rhombohedral Zn7S4Se3 (space group R3m, No. 160) / DFT-r2SCAN / computed energy band gap 2.0 eV
tetragonal In2Ru2LaC (space group P4/mmm, No. 123) / DFT-PBEsol / second-order elastic constant C33 176.5 GPa / second-order elastic constant C44 82.03 GPa / ν (Hill average) 0.252 / polycrystalline P-wave velocity 5.329 km/s / polycrystalline shear wave velocity 3.071 km/s / θD from the mean sound velocity 388.1 K
monoclinic HgCu2GeTe2SSe (space group Cm, No. 8), +2.4% uniaxial strain along [001], other dimensions held / DFT-r2SCAN / DOS within ~0.2 eV of EF 0.071 states/eV per atom / strain energy per atom 4.092 meV atom⁻¹ / axial stress under uniaxial loading (tensile positive) 2.153 GPa
tetragonal PtS (space group P4_2/m, No. 84), -4.5% uniaxial strain along [110], other dimensions held / GFN1-xTB (tight binding) / strain energy per atom 21.52 meV atom⁻¹ / axial stress under uniaxial loading (tensile positive) -8.904 GPa
tetragonal ordered Ta1.5Nb0.5Re (space group P4/mmm, No. 123) / DFT-r2SCAN (remark: without LO-TO splitting) / highest optical phonon frequency at Γ 239 cm-1
CoPt8 (space group I4/mmm), at 5 GPa / DFT-r2SCAN / V/N 15 Å3/atom
tetragonal GaZn2Zr (space group I4/mmm, No. 139) / DFT-PBEsol / second-order elastic constant C13 72.85 GPa / second-order elastic constant C33 127.2 GPa / second-order elastic constant C44 25.50 GPa / isotropically averaged Drude plasma energy 5.753 eV / ħω_p,ab 5.378 eV / unscreened plasma frequency along c 6.438 eV
tetragonal KHSe (space group I4mm, No. 107) / DFT-HSE06 / computed direct gap Eg,dir 3.419 eV
orthorhombic CdSrBaCl6 (space group Imm2, No. 44) / DFT-HSE06 / me* 0.69 m_0
TaNbAsN (space group Pc) / DFT-HSE06 / V/N 16 Å3/atom
ZrCoNiSi2 (space group I-4m2) / DFT-PBEsol / polycrystalline shear wave velocity 3.707 km/s / θD from the mean sound velocity 519.3 K
K2NaAuO (space group P4/mmm) / DFT-PBEsol (remark: doubtful) / εs 13
2H-AlN / MEAM (force field) / V/N 10 Å3/atom [expt.: volume 10.43 Å³/atom (diffraction)]
rhombohedral ordered ZnS0.4Se0.6 (space group R-3m, No. 166) / SevenNet-0 (machine-learned potential) / V/N 18 Å3/atom
rhombohedral Ga3In4As7 (space group R3m, No. 160) / DFT-PBEsol / second-order elastic constant C44 27.39 GPa / ν (Hill average) 0.281 / Vickers hardness predicted by an empirical model 4.628 GPa / polycrystalline P-wave velocity 4.283 km/s / polycrystalline shear wave velocity 2.365 km/s / θD from the mean sound velocity 265.4 K
orthorhombic AgMgCsS2 (space group Cmme, No. 67) / r2SCAN+D3(BJ) / formation enthalpy -1.3 eV/atom